When AuCu4InSn2 (#25) is calculated with DFT (PBEsol) (remark: doubtful: the cell and its end members may not have kept one structure), the energy of mixing from AuCu4Sn3 and AuCu4In3 in the Pmm2 structure is 4.138 meV/atom.
When unstrained BNi (Cmcm) is measured, the volume is 8.02 Å³/atom (diffraction). When BNi (#63) (-3% strain applied along the [010] axis) is calculated with DFT (r2SCAN), the volume is 7.8 Å³ per atom.
When CdGa2ZnZr8 (#89) is calculated with r2SCAN+SOC, the density of states within about 0.4 eV of the Fermi level is 1.057 states/eV per atom and the energy of mixing from Zr4ZnGa and Zr4CdGa in the I422 structure is -0.321 meV/atom.
When Pb3S4Sn (#12) is calculated with hybrid DFT (HSE06), the computed smallest direct gap is 0.519 eV.
We ran DFT (r2SCAN) on Au2CdSe3SiTe (#8) and found that its formation energy is -0.25 eV per atom.
When AgH6InRu (#149) (in the KInRuH6 lattice) is calculated with mTASK (remark: doubtful: a control may not isolate what it is meant to, or may not be quite as described), the computed smallest direct gap is 1.429 eV.
When CdF4In2 (#139) ((001) in-plane biaxial strain of +2.4%) is calculated with DFT-LDA, the lowest optical phonon at the zone centre (negative if imaginary) is 61.04 cm⁻¹.
When AgAuIn4 (#123) is calculated with hybrid DFT (HSE06) (remark: doubtful: it includes the strain energy of another functional's geometry), the formation energy is -0.15 eV per atom.
We ran DFT (PBEsol) on MnO7P2Zn (#5) (remark: without LO-TO splitting) and found that its highest zone-center phonon is 1078 cm⁻¹.
We ran hybrid DFT (HSE06) on OSe3Te (#1) and found that its computed band gap is 2.11 eV.
When AsCdClO2 (#11) is calculated with hybrid DFT (HSE06), the computed band gap is 3.75 eV.
When BiO6SbSr2 (#12) is calculated with DFT (PBEsol) (remark: doubtful), the hole mass (harmonic mean over directions) is 1.123 m_e.
We ran DFT (PBEsol) on Cd2MgO3 (#164) ((0001) biaxial strain, ε_∥ = +1.5%, ε_⊥ = 0) and found that its computed band gap is 0.51 eV.
When AgInMgTe3 (#8) is calculated with optPBE-vdW (remark: doubtful: the gap is so narrow that the bands may be inverted), the hole mass (harmonic mean over directions) is 0.647 m_e.
We ran TM on AlF5KRb (#47) and found that its volume is 16.6 Å³ per atom.
When delta1-MoN is calculated with DFT (PBEsol), the density of states within about 0.2 eV of the Fermi level is 0.531 states/eV per atom and the mean Fermi velocity is 6.434 10⁵ m/s.